DFT results

GeSi5W3 (space group Cm) (ε_[010] = -1.5%, uniaxial) was studied in r²SCAN, where its distance from tungsten to the furthest atom in its first coordination sphere equals 2.694 Å and its average Poisson strain equals 0.212 %.
Within PET-OMat-S (machine-learned potential), AgCo7O8 (space group R-3m) (remark: doubtful: it relaxed to a cell whose proportions differ from the given one's by over 8%; without LO-TO splitting) is found to have a highest phonon wavenumber at q = 0 (without LO–TO splitting) of 535 cm-1.
MgS2Te2Zn3 (space group P3m1) was studied in PBE+D3(BJ), where its atomic volume equals 25.1 Å3/atom.
Within LDA, CrN5NbW3 (space group P3m1) ((0001)-plane biaxial strain: -1.5%) is found to have a magnetization M of 0.00 μB per atom.
Within optB88-vdW, S3Se4TeW4 (space group P3m1) is found to have an atomic volume of 20.9 Å3/atom.
Measurements on Ge (diamond, Fd-3m) find a density of 5.35 g/cm³ (293 K). Within r²SCAN, simple cubic Ge (space group Pm-3m) is found to have a ρ_calc of 6.277 g cm⁻³, a mean NN distance of 2.678 Å, a cell length a of 2.678 Å and an avg. NN distance at the Ge site (6 neighbors) of 2.678 Å.
Co4InTl (space group P-6m2) (at 6 GPa) was studied in GGA-PBE, where its mean density of states in a window of roughly ±0.2 eV centred on E_F equals 1.702 states/eV per atom, its spin polarisation near the Fermi level equals -67.36 % and its maximum local spin moment equals 1.404 μB.
Fe3Ni2Pt (space group P4/mmm) was studied in PET-OMat-S (machine-learned potential), where its formation energy per atom equals -0.09 eV/atom.
Al2AsP (space group R3m) ((0001)-plane biaxial strain: -1%) was studied in GGA-PBEsol, where its low-frequency dielectric constant equals 10.9.
Within GGA-PBEsol, I3PbTl (space group Pm-3m) is found to have an electron effective mass m* of 0.13 m0.
Within r²SCAN, Ga2InN3 (space group P3m1) is found to have an atomic volume of 12.7 Å3/atom.
O2Ti (space group Fd-3m) was studied in PET-OMat-S (machine-learned potential), where its ΔE (vs. P6222 phase) equals -14.16 meV per atom.
Measurements on unstrained GaN (sphalerite, F-43m) find a band gap of 3.27 eV. Within GW (G0W0@PBE), zinc-blende GaN (space group F-43m) (+2.4% (001) biaxial strain, out-of-plane dimension fixed) is found to have a calculated energy gap of 2.45 eV.
Within PBE+U, LiMn8O16 (space group P1) is found to have a formation energy per atom of -1.86 eV/atom.
Within r²SCAN, GaB3N2As2 (space group Pmm2) is found to have an electron effective mass m* of 0.43 m0.
A sheet of Sb2SeTe2 (+1.6% biaxial strain in its plane) was studied in LDA, where its calculated E_g (direct) equals 0.781 eV.
Within MACE-MPA-0 (machine-learned potential), scheelite-type KO4Tc (at 9 gigapascals) (remark: without LO-TO splitting) is found to have a highest phonon wavenumber at q = 0 (without LO–TO splitting) of 930 cm-1.
Mn4Co11Si5 (space group R-3m) was studied in GGA-PBE, where its atomic volume equals 11.1 Å3/atom.
Within rigid-ion Morse (force field), O4TiZr (space group I-4m2) ((001)-plane biaxial strain: +3%) is found to have a ΔE vs. the undeformed cell of 27.69 meV per atom and a mean in-plane stress σ_∥ (positive = tensile) of 10.99 GPa.
Within GGA-PBEsol, IrSi4Ti3 (space group Pm) ((001)-plane biaxial strain: -0.8%) is found to have an atomic volume of 14.1 Å3/atom.
Within r2SCAN+D3(BJ), Pt2S6Ta (space group C2/m) is found to have a mean density of states in a window of roughly ±0.2 eV centred on E_F of 0.500 states/eV per atom.
Cd6Mg2S3Se5 (space group Cm) was studied in r²SCAN, where its cell length a equals 28.52 Å, its lattice constant b equals 4.246 Å, its cell parameter along the c axis equals 7.354 Å, its ρ_calc equals 4.687 g cm⁻³, its mean NN distance equals 2.556 Å and its conventional unit cell angle β equals 104.9 degrees.
Within GGA-PBEsol, ZrSiS (space group P4/nmm) (+1.6% biaxial strain in the (110) plane, other dimensions held) is found to have a lowest zone-center optical phonon frequency (negative if imaginary) of 128.7 cm-1.
LaO6Sr2Ta (space group R-3) was studied in GGA-PBEsol (remark: doubtful), where its harmonic mean of the directional hole effective masses equals 3.013 m0.
MnNiSiV (space group F-43m) (at 16 gigapascals) was studied in GGA-PBE, where its atomic volume equals 10.8 Å3/atom.
Experiment gives CuI (F-43m) a highest zone-centre phonon of 133 cm⁻¹ (single crystal, 80 K, Raman). Within GFN1-xTB (tight binding), wurtzite CuI (remark: without LO-TO splitting) is found to have a highest phonon wavenumber at q = 0 (without LO–TO splitting) of 177 cm-1.
HfS4Sn (space group Cm) was studied in GGA-PBEsol, where its electron effective mass m* equals 0.47 m0.
Ga2AlBAs4 (space group Pm) was studied in MACE-MPA-0 (machine-learned potential), where its lowest zone-center optical phonon frequency (negative if imaginary) equals 66.52 cm-1.
Within GGA-PBE, LiO6Te2 (space group Fd-3m) is found to have a lowest zone-center optical phonon frequency (negative if imaginary) of -180.3 cm-1.
In the lab, HfO4Si (I41/amd) shows a volume of 10.73 Å³/atom (diffraction). HfO4Si (space group Cmmm) was studied in revTPSS, where its atomic volume equals 10.2 Å3/atom.
Cd2GaInO5 (space group P63/mmc) ((10-10)-plane biaxial strain: -0.8%) was studied in GGA-PBE, where its ΔE vs. the undeformed cell equals 0.973 meV per atom and its mean in-plane stress σ_∥ (positive = tensile) equals -1.273 GPa.
Within HSE, Na2O11Sb4 (space group R-3c) is found to have a calculated E_g (direct) of 2.766 eV.